DFT-PBE gives CdSiO3 (C2/c) (at 2 GPa) a calculated lowest direct bandgap of 2.834 eV. Experimentally, CdSiO3 (P21/c) at ambient pressure has a band gap of 5.1 eV (powder, 10 K, synchrotron UV-VUV luminescence excitation edge).

PBE+D3 gives monoclinic In3GaP2As2 (Cm, no. 8) a calculated Eg of 0.0 eV.

DFT-PBEsol gives tetragonal PbSiGe2 (P-4m2, no. 115) a calculated density of 6.105 g/cm³, a mean nearest-neighbor separation of 2.511 angstrom, a lattice parameter a of 4.153 angstrom, a unit-cell parameter c of 6.002 angstrom and an average distance from the Pb site to its 4 nearest neighbors of 2.676 angstrom.

HSE06@PBE gives a 2D sheet of CdZnCl4 a calculated Eg of 5.4 eV.

DFT-PBEsol predicts that tetragonal VO2 (I4/mmm, no. 139) (ε_[001] = +2%, uniaxial) has a lattice parameter a of 9.703 angstrom, a unit-cell parameter c of 5.892 angstrom, a calculated density of 1.986 g/cm³, a mean nearest-neighbor separation of 1.764 angstrom, a distance from vanadium to the closest atom in its first coordination shell of 1.763 angstrom and a maximum first-shell bond length around vanadium of 1.765 angstrom. In the lab, unstrained VO2 (P21/c) shows a density of 4.65 g/cm³.

SCAN gives tetragonal CdBe2Ge2 (P4/nmm, no. 129) a density of states within about 0.2 eV of the Fermi energy of 0.193 states/eV per atom.

CHGNet 0.3.0 (machine-learned potential) predicts that TiCoNiSi6 (I4mm) (+4.5% uniaxial strain along [100]) has an E_strain of 7.113 meV/atom and a longitudinal stress in uniaxial tension (+) or compression (−) of 3.168 GPa.

HSE06@PBE gives cadmium thiogallate (CdGa2S4) a calculated lowest direct bandgap of 3.272 eV. In experiments on CdGa2S4 (I-4), the smallest direct gap is 3.25 eV (thiogallate, 300 K, forbidden transition, optical).